Calculated properties

[vdW-DF2] cubic HfPdAgGa (space group No. 216): average volume per atom = 19 Å³ per atom
[TM] CuZn2GaS4 (space group I-42m): average volume per atom = 19 Å³ per atom [experimental value: volume = 19.03 Å³/atom (299 K, diffraction)]
[r2SCAN] rhombohedral Ti₂InN (space group No. 160): average volume per atom = 14 Å³ per atom
[rev-vdW-DF2] trigonal Ba₂SnTe₃ (space group No. 164): average volume per atom = 40 Å³ per atom
[LDA] orthorhombic AgSn₅ (space group No. 65): average volume per atom = 24 Å³ per atom
[r2SCAN] BeMgSe2 (space group I-42d): average volume per atom = 21 Å³ per atom
[r2SCAN+rVV10] tetragonal Nb₂Ni (space group No. 140): average volume per atom = 15 Å³ per atom
[HSE06] monoclinic Nb₂Re₃ (space group No. 12): average volume per atom = 16 Å³ per atom